Formula  Space group  System  Functional  Remark  Result  experiment
1T-TaTe<sub>2</sub>  P-3m1, trigonal  -  vdW-DF2  -  volume 32 A^3/atom  TaTe2 (C2/m): volume = 26.32 Å³/atom (diffraction)
MgLaAsO  P4/nmm, tetragonal  -  r²SCAN  without LO-TO splitting  highest-frequency Γ mode without LO–TO splitting 423 cm⁻¹  -
AlCuCOCl<sub>4</sub>  P-1, triclinic  uniaxial strain ε = -0.5% along [100]  PET-OMat-S+D3(BJ) (machine-learned potential)  -  lowest zone-center optical phonon frequency (negative if imaginary) 37.15 cm⁻¹  -
Ge3Si3C2  Pmm2  at 3 GPa  HSE  -  calculated lowest direct band-gap energy E<sub>dir</sub> 0.376 eV  -
AlHf<sub>4</sub>PC<sub>2</sub>  P-6m2, hexagonal  keeping the Hf<sub>4</sub>InPC<sub>2</sub> lattice  AM05  -  average DOS within approximately ±0.2 eV of the Fermi level 0.414 states/eV per atom  -
tetragonal scheelite VBiO<sub>4</sub>  -  +1% biaxial strain parallel to (001)  r²SCAN  -  static relative permittivity 93  unstrained VBiO4 (C2/c): static permittivity = 68 (ceramic, microwave frequency)
hexagonal Pd<sub>2</sub>Ge  P-62m, hexagonal  -  GGA-PBEsol  without LO-TO splitting  highest-frequency Γ mode without LO–TO splitting 245 cm⁻¹  -
Y6C2NO3  C2/m  at 2 GPa  r²SCAN  -  average DOS within approximately ±0.4 eV of the Fermi level 0.133 states/eV per atom  -
SrCa2F6  P-31m  -  MN15-L  -  calculated lowest direct band-gap energy E<sub>dir</sub> 6.421 eV  -
Si  Ia-3, cubic  -1% biaxial strain parallel to (001)  GGA-PBEsol  without LO-TO splitting  highest-frequency Γ mode without LO–TO splitting 472 cm⁻¹  unstrained Si (diamond, Fd-3m): highest zone-centre phonon = 520.2 cm⁻¹ (single crystal, 298 K, Raman scattering)
GaAu<sub>2</sub>Mn  Fm-3m, cubic  -  HISS  -  calculated VBM–CBM gap 0.0 eV  -
AlSc<sub>2</sub>C MAX phase  -  -  MACE-MPA-0 (machine-learned potential)  -  volume 17 A^3/atom  -
TiS  P63/mmc  -2.4% biaxial strain in the (10-10) plane, other dimensions held  r²SCAN  without LO-TO splitting  highest-frequency Γ mode without LO–TO splitting 383 cm⁻¹  -
AuLiGe<sub>2</sub>  P-6m2, hexagonal  -  HSE  -  calculated VBM–CBM gap 0.3 eV  -
RuAu3  Pm-3m  on the lattice of RuPt3  LDA  -  calculated VBM–CBM gap 0.0 eV  -
Ga<sub>2</sub>In<sub>2</sub>AsSb<sub>3</sub>  Pmm2, orthorhombic  -  SG4  -  volume 30 A^3/atom  -
Bi<sub>5</sub>ZnBa<sub>4</sub>  C2/m, monoclinic  -  GGA-PBEsol  doubtful: the cell and its end members may not have kept one structure  mixing enthalpy with respect to Immm Ba<sub>2</sub>Zn<sub>3</sub> and Immm Ba<sub>2</sub>Bi<sub>3</sub> -16.84 meV/atom  -
Ga<sub>2</sub>MgGeN<sub>4</sub>  I-42m, tetragonal  -  TM  -  volume 12 A^3/atom  -
TaZr2  I4/mmm  -  HSE  doubtful: it includes the strain energy of another functional's geometry  formation energy 0.2 eV/atom  -
In3GaAlSb5  R3m, rhombohedral  +3% shear strain between [0001] and [1-100]  PET-OMAD-S (machine-learned potential)  -  strain energy per atom 1.730 meV/atom; τ<sub>shear</sub> 0.568 GPa  -
HgCu<sub>2</sub>Br<sub>2</sub>I<sub>2</sub>  P1, triclinic  -  GFN1-xTB (tight binding)  doubtful  hole effective mass (harmonic mean over directions) 2.174 m_0  -
RhTi<sub>2</sub>Si<sub>2</sub>  P4/mbm, tetragonal  -  PET-OMat-S (machine-learned potential)  -  isotropic shear modulus μ (Hill approximation) 103.8 GPa; polycrystalline Young's modulus (Hill) 258.2 GPa; single-crystal elastic constant C11 325.2 GPa; single-crystal elastic constant C12 124.5 GPa; single-crystal elastic constant C13 102.8 GPa; single-crystal elastic constant C33 227.8 GPa  -
ZrIn<sub>2</sub>F<sub>6</sub>  C2/m, monoclinic  uniaxial strain ε = +1% along [100]  r²SCAN  -  strain energy per atom 0.204 meV/atom; longitudinal stress in uniaxial tension (+) or compression (−) 0.361 GPa  -
CdMgSTe  P3m1, trigonal  uniaxial strain ε = +0.5% along [0001]  HSE  -  volume 29 A^3/atom  -